{"compound": "Rh2O3(II)-type Fe2O3", "space_group": "Pbcn", "method": "PET-OMat-S (machine-learned potential)", "cell volume per atom [Å³ per atom]": 10.3, "experimental value": "Fe2O3 (R-3c): volume = 10.06 Å³/atom (diffraction)"}
{"compound": "CrPt2Cu", "space_group": "P4/mmm", "method": "HSE06", "net spin moment [μ_B/atom]": 0.00}
{"compound": "CoMoIrRh", "space_group": "Pmmm", "method": "HSE06", "remark": "without LO-TO splitting", "top zone-centre optical mode [cm-1]": 221}
{"compound": "BaSr2Hg4", "space_group": "Immm", "system": "(001) plane strained biaxially by -3%", "method": "PBEsol", "DOS within ~0.2 eV of EF [states/eV per atom]": 0.715, "strain energy Es [meV per atom]": 7.332, "mean in-plane stress σ∥ (positive = tensile) [GPa]": -1.276}
{"compound": "Ni8Bi2P", "space_group": "Immm", "method": "PBEsol", "formation energy per atom [eV/atom]": -0.09}
{"compound": "ordered In0.5Sc0.5N", "space_group": "P-3m1", "method": "LDA", "remark": "without LO-TO splitting", "top zone-centre optical mode [cm-1]": 573}
{"compound": "C3H6N8", "space_group": "P-1", "system": "at 3 GPa", "method": "HSE06+D3(BJ)", "calculated Eg [eV]": 5.21}
{"compound": "Ge3C", "space_group": "Imm2", "method": "HSE06", "calculated Eg [eV]": 0.00}
{"compound": "AlSCl", "space_group": "R3m", "system": "under uniaxial strain of -0.8% in the [11-20] direction", "method": "HSE06+D3", "strong-absorption onset (α = 10 μm⁻¹) [eV]": 6.131, "R(589 nm) [%]": 10.07, "real refractive index (589 nm)": 1.930, "optical constant k at λ = 589 nm": 0.000, "real refractive index (193 nm)": 2.725, "optical constant k at λ = 193 nm": 0.274}
{"compound": "C36H30S6", "space_group": "P-1", "method": "r2SCAN+D3(BJ)", "cell volume per atom [Å³ per atom]": 10.5}
{"compound": "triuranium silicide", "space_group": "I4/mmm", "system": "starting from the C2/m structure", "method": "PET-OMat-S (machine-learned potential)", "E − E(Fmmm) [meV per atom]": 0.000}
{"compound": "MnCo7", "space_group": "Fm-3m", "system": "(001) plane strained biaxially by +1%", "method": "PBEsol", "calculated Eg [eV]": 0.00}
{"compound": "CsCuAs", "space_group": "C2/m", "system": "-1.5% biaxial strain in the (100) plane, other dimensions held", "method": "HSE06", "remark": "doubtful: the k-mesh, or the interpolation on it, may be too coarse", "strain energy Es [meV per atom]": 3.395, "mean in-plane stress σ∥ (positive = tensile) [GPa]": -1.131}
{"compound": "ZnGa2SnN4", "space_group": "Pm", "method": "RPA@r2SCAN", "formation energy per atom [eV/atom]": -0.31}
{"compound": "molybdenum trichloride", "space_group": "Pm-3m", "method": "SCAN", "calculated Eg [eV]": 0.00}
{"compound": "MgCd4STe4", "space_group": "I-4m2", "method": "r2SCAN", "hole conductivity effective mass (directional harmonic mean) [m_0]": 0.290, "VRH shear modulus G [GPa]": 14.37, "Young's modulus (Voigt–Reuss–Hill average) [GPa]": 38.82, "C11 [GPa]": 68.03, "C12 [GPa]": 25.78}
{"compound": "LiFeC2O6", "space_group": "R-3", "method": "PBEsol+SOC", "remark": "not the ground state", "maximum local spin moment [Bohr magnetons]": 4.023, "highest atom-resolved orbital moment mL in absolute value [Bohr magnetons]": 0.021}
{"compound": "ordered Cs0.5Rb0.5Hg2As", "space_group": "Pmm2", "method": "HSE06", "remark": "doubtful: it includes the strain energy of another functional's geometry", "formation energy per atom [eV/atom]": -0.12}
{"compound": "Co2Al3", "space_group": "I4/mmm", "system": "under 1.5 GPa pressure", "method": "PBEsol+DMFT", "long-time d-shell moment in the paramagnet (maximum over sites) [Bohr magnetons]": 0.293, "largest instantaneous d-shell moment m_inst [Bohr magnetons]": 1.331, "quasiparticle mass enhancement factor m*/mb": 1.595}
{"compound": "AgCu5", "space_group": "P-62m", "method": "TM", "DOS within ~0.2 eV of EF [states/eV per atom]": 0.312}
{"compound": "RbTlSc2Te4", "space_group": "P-6m2", "method": "HSEsol", "electron effective mass m* [m_0]": 0.57}
{"compound": "PtAgCu2", "space_group": "P2/m", "method": "LDA", "DOS within ~0.2 eV of EF [states/eV per atom]": 0.329, "avg. Fermi velocity vF [10⁵ m/s]": 7.554}
{"compound": "Pb4SnS2Se3", "space_group": "R-3m", "method": "r2SCAN", "a-axis length [angstrom]": 4.289, "unit cell dimension c [angstrom]": 52.54, "density ρ [g cm⁻³]": 7.432, "mean nearest-neighbour distance [angstrom]": 3.010}
{"compound": "ordered Ba0.5Ca0.5TiO3", "space_group": "Pmm2", "system": "(100) plane strained biaxially by +2.4%", "method": "HSE06", "calculated Eg [eV]": 4.05}